Computed values

* quaternary Heusler CoFeRuSi: DFT (PBEsol) magnetic moment per atom 1.14 Bohr magnetons per atom; vs observed: saturation moment per atom 1.2 μB (5 K, isothermal magnetisation)
* HgMnTe2 in P-4m2, tetragonal, (001) biaxial strain, ε = -1.5%: DFT-LDA magnetic moment per atom 0.00 Bohr magnetons per atom
* AsAuCo in P-62m, hexagonal, at p = 7.5 GPa: DFT (r2SCAN) magnetic moment per atom 0.52 Bohr magnetons per atom
* Ir3Co in Cmmm, +2.25% biaxial strain in the (001) plane, other dimensions held: DFT (PBEsol) magnetic moment per atom 0.00 Bohr magnetons per atom
* cubic perovskite CoO3Sr in Pm-3m, cubic, (001) biaxial strain, ε = -1%: DFT (PBEsol) magnetic moment per atom 0.51 Bohr magnetons per atom; vs observed: unstrained CoO3Sr (cubic perovskite, Pm-3m): saturation moment per atom 0.5 μB
* O6ScTi2Y in R32, rhombohedral, at p = 4.5 GPa: DFT-LDA magnetic moment per atom 0.14 Bohr magnetons per atom
* ReRu2Si in Fm-3m: DFT (PBE) magnetic moment per atom 0.37 Bohr magnetons per atom
* V3Co2NiSi3 in P3m1, +1.6% uniaxial strain along [1-100], other dimensions held: DFT (PBE) magnetic moment per atom 0.10 Bohr magnetons per atom
* CuMnO2 in P-1, triclinic: optB88-vdW magnetic moment per atom 0.00 Bohr magnetons per atom
* Te2V, ultrathin sheet, +2.25% in-plane uniaxial strain perpendicular to the shortest lattice vector, other dimensions fixed: DFT-LDA magnetic moment per atom 0.22 Bohr magnetons per atom
* perovskite GdO3Sc, (001) biaxial strain, ε = +3%: DFT (PBE) magnetic moment per atom 1.40 Bohr magnetons per atom
* ZrTiBr3Cl3 in P31m, +1% biaxial strain in the (0001) plane: vdW-DF-C09 magnetic moment per atom 0.04 Bohr magnetons per atom
* CsK2CoF5 in P4/mbm: DFT (r2SCAN) magnetic moment per atom 0.33 Bohr magnetons per atom
* Bi2MnTe4, ultrathin sheet, +1.5% equibiaxial in-plane strain: DFT (PBEsol) magnetic moment per atom 0.71 Bohr magnetons per atom
* Co3NiPtSi5 in P4mm, tetragonal: DFT (PBE) magnetic moment per atom 0.16 Bohr magnetons per atom
* Mn2O7Y2 in Fd-3m, cubic, (110) biaxial strain, ε = +1%: DFT (PBEsol) magnetic moment per atom 0.55 Bohr magnetons per atom; vs observed: unstrained Mn2O7Y2 (Fd-3m): saturation moment per atom 0.4818 μB (powder, 5 K, magnetization versus field)
* NiPd3 in Pm-3m, on the lattice of Al3Ni: DFT (PBE) (remark: doubtful) magnetic moment per atom 0.36 Bohr magnetons per atom
* Ag3Br6Gd in R-3, rhombohedral: PBE+U magnetic moment per atom 0.70 Bohr magnetons per atom
* Zr2FeBiTe2 in P-4m2, +3% biaxial strain in the (001) plane: DFT (PBEsol) magnetic moment per atom 0.35 Bohr magnetons per atom
* Fe2Ni in I4/mmm, tetragonal, at p = 3 GPa: WC magnetic moment per atom 1.84 Bohr magnetons per atom
* spinel Fe2GeO4, FM state: DFT (PBE) magnetic moment per atom 1.14 Bohr magnetons per atom
* BiMnS3 in C2/m, +1.5% biaxial strain in the (010) plane: r2SCAN+rVV10 magnetic moment per atom 0.00 Bohr magnetons per atom
* AgFe2LiO4 in Imma, orthorhombic: PBE+U magnetic moment per atom 0.00 Bohr magnetons per atom
* Co2Pd in P-3m1, trigonal: DFT (PBEsol) magnetic moment per atom 1.25 Bohr magnetons per atom
* Fe3Al in Fm-3m: DFT (PBEsol) magnetic moment per atom 1.46 Bohr magnetons per atom; vs observed: saturation moment per atom 1.3 μB
* LiSrEuPb3 in Fmmm: PBE+U magnetic moment per atom 1.19 Bohr magnetons per atom
* FO4Pb3V in I4/mcm, tetragonal: DFT (r2SCAN) magnetic moment per atom 0.00 Bohr magnetons per atom
* Cd2NbO7V in Ima2, orthorhombic: DFT (r2SCAN) magnetic moment per atom 0.00 Bohr magnetons per atom
* Au2NiO4Sc in P-3m1, trigonal: DFT (r2SCAN) (remark: not the ground state) magnetic moment per atom 0.12 Bohr magnetons per atom
* MgMn4S6 in R-3, rhombohedral: DFT (r2SCAN) magnetic moment per atom 0.17 Bohr magnetons per atom
* MnZn3 in P4/mmm, tetragonal: DFT (PBE) magnetic moment per atom 0.00 Bohr magnetons per atom
* BrMn2P in P3m1, trigonal, at the lattice parameters of Mn2PI: DFT-LDA magnetic moment per atom 0.02 Bohr magnetons per atom